First-principles data

We ran r2SCAN on Co₅Hf₄Mg (space group P4/mmm, no. 123) and found that its volume is 15 Å³ per atom.

When MoZnH₆ (space group R3̄m, no. 166) is calculated with PBEsol+DMFT, the largest lasting moment of a d shell in the paramagnet is 0.051 μB and the largest instantaneous moment of a d shell is 1.690 μB.

We ran PBEsol on FeTeSe (space group P2/m, no. 10) and found that its density of states within about 0.2 eV of the Fermi level is 0.239 states/eV per atom.

When NpB₆ (neptunium hexaboride) (space group P4/mmm, no. 123) is calculated with PBEsol, the net magnetic moment is 0.0 μB per atom.

We ran HSE06 on RhW (space group Pmma, no. 51) (remark: without LO-TO splitting) and found that its highest zone-center phonon frequency is 238 cm⁻¹.

We ran LDA on BaSi2 (space group P4332) (at 4.5 GPa) and found that its volume is 23 Å³ per atom. In the lab, BaSi2 (P-3m1) at ambient pressure shows a volume of 25.20 Å³/atom (diffraction).

When MnP-type WP (space group Pnma) (-0.75% uniaxial strain along [010]) is calculated with PET-OMAD-S (machine-learned potential), the energy relative to the unstrained cell is 0.505 meV/atom and the uniaxial stress, positive in tension is -1.515 GPa.

When Re₂Ti₂S₇Te (space group Pm, no. 6) is calculated with vdW-DF3-opt1, the calculated band gap is 0.0 eV.

We ran DD-RSH-CAM on chalcopyrite silver aluminium sulfide (space group I4̄2d, no. 122) and found that its calculated smallest direct gap is 3.699 eV. Experimentally, AgAlS2 (I-42d) has a band gap of 3.13 eV (chalcopyrite).

When Al2TeSe (space group P3m1) is calculated with HSE06+D3, the calculated smallest direct gap is 2.256 eV.

When WMoLu₂N₆ (space group R3, no. 146) is calculated with HSE06, the calculated band gap is 2.3 eV.

When Cd₅S₄Te (space group I4̄, no. 82) is calculated with HSE06, the mean electron effective mass is 0.15 electron masses.

We ran PBEsol+DMFT on Al₃Mn₃SiGe₂ (space group Fmm2, no. 42) and found that its largest lasting moment of a d shell in the paramagnet is 0.041 μB and its largest instantaneous moment of a d shell is 1.790 μB.

When C₂₀H₁₈ (space group C2, no. 5) (+3.6% biaxial strain in the (001) plane, other dimensions held) is calculated with rVV10 (remark: doubtful), the mean electron effective mass is 4.18 electron masses.

We ran AM05 on Al₂SbAs (space group P6̄m2, no. 187) and found that its density of states within about 0.4 eV of the Fermi level is 0.329 states/eV per atom.

We ran PBEsol on Nb4V2Mo3 (space group P-3m1) (-2% biaxial strain in the (0001) plane) (remark: doubtful) and found that its energy relative to the unstrained cell is 7.837 meV/atom.